Computed values

## KSi₃As₃ (Pbam)
DFT (r2SCAN) results
average volume per atom: 25.6 A^3/atom

## Ni2B (I4/mcm)
r2SCAN+rVV10 results
average volume per atom: 8.5 A^3/atom
expt.: volume = 8.82 Å³/atom (diffraction)

## Nb₂Co₃Si (P6₃/mmc)
DFT (r2SCAN) results
average volume per atom: 12.6 A^3/atom

## GaGeSb (P3̄m1)
r2SCAN+rVV10 results
average volume per atom: 26.6 A^3/atom